DFT results

| Compound | Space group | Method | Result | experiment |
|---|---|---|---|---|
| Ba1 Cs1 O4 P1 | #11 | r2SCAN | formation enthalpy -2.83 eV atom⁻¹ | - |
| cubic lead antimonate | - | r2SCAN | color coordinate L* 47; CIE 1976 a* coordinate -2; CIELAB b* 1; chroma C* 2 | - |
| aluminum vanadium telluride AlV$_{4}$Te$_{8}$ | #216 | r2SCAN+rVV10 | net magnetization 0.54 μ_B/atom | - |
| Ca6RhSb2 | P-62m | r2SCAN+rVV10 | (ρλ)_max (worst transport axis) 169 ×10⁻¹⁶ Ω m²; transport spin polarisation -31 % | - |
| lanthanum nickel zinc antimonide La$_{2}$Ni$_{4}$ZnSb$_{3}$ | #115 | r2SCAN | principal component of the electric field gradient at the lanthanum site -2.71 ×10²¹ V/m²; EFG asymmetry parameter η at the La site 0.91; unsigned quadrupole coupling constant (QCC) of La 13.5 MHz; La NQR frequency ν$_{NQR}$ (highest line) 2.63 MHz; principal component of the electric field gradient at the zinc site -0.71 ×10²¹ V/m²; EFG asymmetry parameter η at the Zn site 0.00 | - |
| Pd3InSb8 | R-3 | r2SCAN+rVV10 | per-atom electron population of the occupied Pd(4d) states 9.2; E$_{F}$-referenced center of mass of the occupied Pd 4d partial DOS -3.88 eV; per-atom electron population of the occupied In(5s) states 1.2; E$_{F}$-referenced center of mass of the occupied In 5s partial DOS -6.03 eV; per-atom electron population of the occupied In(5p) states 2.1; per-atom electron population of the occupied Sb(5s) states 1.7 | - |
| La$_{2}$CoNiSn$_{4}$ intermetallic | #38 | r2SCAN | B$_{0}$ 78 GPa | - |
| UPdSn intermetallic | #194 | r2SCAN | maximum integrated spin magnetization within an atomic sphere 2.49 μB; E(best non-AM order) − E(best AM order) -309 meV per magnetic atom | UPdSn (antiferromagnetic phase, P63mc): ordered moment = 2 μB (for U) |